DFT results

We ran r2SCAN on Mo and found that its density of electronic states g(E) within roughly 0.2 eV on either side of the Fermi level is 0.571 states/eV per atom, its average Fermi velocity is 8.248 10⁵ m/s, its GH is 125.8 GPa, its isotropic Young's modulus in the Voigt–Reuss–Hill (VRH) scheme is 327.3 GPa, its elastic modulus C11 is 492.4 GPa and its elastic modulus C12 is 165.9 GPa. As measured, it has a shear modulus of 120 GPa (bcc), a Young's modulus of 324 GPa (wire), a C11 of 460 GPa (bcc, single crystal, 298 K) and a C12 of 176 GPa (bcc).

When TaRu₃N₄ (P3̄m1) (cell parameters taken from TaMo₃N₄) is calculated with RPBE, the density of electronic states g(E) within roughly 0.2 eV on either side of the Fermi level is 0.863 states/eV per atom.

When simple cubic Ge is calculated with PBE, the density of electronic states g(E) within roughly 0.2 eV on either side of the Fermi level is 0.481 states/eV per atom.

We ran PBE on BePbAs₂ (R3m) and found that its density of electronic states g(E) within roughly 0.2 eV on either side of the Fermi level is 0.120 states/eV per atom.

When Ti₄AlSiC₂ (Pm) (P = 5 GPa) is calculated with PBEsol, the density of electronic states g(E) within roughly 0.2 eV on either side of the Fermi level is 0.422 states/eV per atom.

When ZrTi2MoN4 (R3m) (at 3 GPa) is calculated with SCAN, the density of electronic states g(E) within roughly 0.2 eV on either side of the Fermi level is 0.438 states/eV per atom.

We ran PBEsol on V₂O₅ (I4/mmm) (P = 16 GPa) and found that its density of electronic states g(E) within roughly 0.2 eV on either side of the Fermi level is 0.261 states/eV per atom.

We ran WC on Heusler Ru₂FeSn (+2.4% (001) biaxial strain) and found that its density of electronic states g(E) within roughly 0.2 eV on either side of the Fermi level is 0.649 states/eV per atom, its average Fermi velocity is 3.409 10⁵ m/s, its spin polarization P close to the Fermi level is 55.02 % and its highest spin moment of any atom is 3.183 μ_B. In the lab, unstrained Ru2FeSn (Fm-3m) shows an ordered moment of 3.16 μB (for Fe, 15 K, neutron powder diffraction).